First-principles data

* Ba₂MgAu, thin (110)-oriented layer, slab thickness of about 8 Å, indexed in the ordered cell, Au atoms nearest the surface replaced with Cu: DFT (PBEsol) vacuum work function 2.5 eV
* BaCo₂Ga₉ [No. 191], neutral interstitial hydrogen atom, relative to the pure elements, supercell of 24 atoms: vdW-DF-cx (remark: doubtful: it includes the strain energy of another functional's geometry) ΔE_f 0.3 eV
* La4SnPbO10 [P2/m]: r2SCAN meta-GGA conduction-band effective mass 0.47 m₀
* Y₃Ir [No. 62], (100) surface plane, thickness t = 3.6 Å: DFT-LDA vacuum work function 2.3 eV
* EuCuOSe [No. 129], (100) surface plane, thickness t = 5.9 Å: r2SCAN meta-GGA γ_surf 0.8 J/m²
* Sr₂Ag₄ZnAl₃ [No. 115], neutral aluminum vacancy (5-fold site), 40-site supercell: r2SCAN meta-GGA density of electronic states g(E) within roughly 0.4 eV on either side of the Fermi level 0.498 states/eV per atom
* K2Mg2Si2O7 [P-31m], neutral Mg vacancy, 39-atom cell, from the pure elements: PET-OMat-S (machine-learned potential) ΔE_f 8.7 eV
* ordered Ba₀.₈₇₅Ca₀.₁₂₅Pb₂ [No. 6]: HISS calculated bandgap 0.2 eV
* TiMoSe4 [C2/m]: HSE03 calculated bandgap 0.0 eV
* NiAl3 [Pnma], (001) surface, 7.2 Å film: r2SCAN meta-GGA vacuum work function 4.2 eV
* Ca₃ZnMnO₆ [No. 167]: r2SCAN+rVV10 (remark: not the ground state) largest local magnetic moment (spin contribution) 2.601 μB; vs measured: ordered moment = 2.43 μB (for Mn, neutron powder diffraction)
* Rb2MnCu2Te4, (110) film, about 8 Å thick (on the ordered crystal's own axes), with S for the outermost Te: r2SCAN meta-GGA vacuum work function 4.2 eV